Q: What does HSE06@PBE give for Cs2PbZnBr6 (I4/m)?
A: The theoretical Eg^dir is 3.401 eV.

Q: What does HSE06@PBE give for ordered Sn0.5Ge0.5S (Pmc21)?
A: The theoretical Eg^dir is 1.588 eV.

Q: What does PBEsol give for double perovskite LiSr2ReO6 (Fm-3m) (+3% uniaxial strain along [111], other dimensions held)?
A: The theoretical Eg^dir is 1.863 eV.

Task: estimate the PBE0@PBE result for NaMgSb (P4/nmm) (-3.6% biaxial strain in the (001) plane).
Answer: theoretical Eg^dir 2.383 eV

Q: What does rev-vdW-DF2 give for hexagonal boron nitride (-4.5% biaxial strain in the (0001) plane)?
A: The theoretical Eg^dir is 3.885 eV.
Experimentally, BN (hexagonal (layered), P63/mmc) has a smallest direct gap of 6.42 eV (film, 300 K, photocurrent excitation spectroscopy).

Task: estimate the RPBE result for ordered Sn0.25Si0.75O2 (C2).
Answer: theoretical Eg^dir 3.544 eV

Task: estimate the HSE06@PBE result for SnGeSiN4 (P21/m) (-3% biaxial strain in the (001) plane, other dimensions held).
Answer: theoretical Eg^dir 3.708 eV

Q: What does HSE06@PBE give for 8H-zinc sulfide (+3% uniaxial strain along [0001])?
A: The theoretical Eg^dir is 2.982 eV.
Experiment gives unstrained ZnS (8H, P63mc) a band gap of 3.83 eV.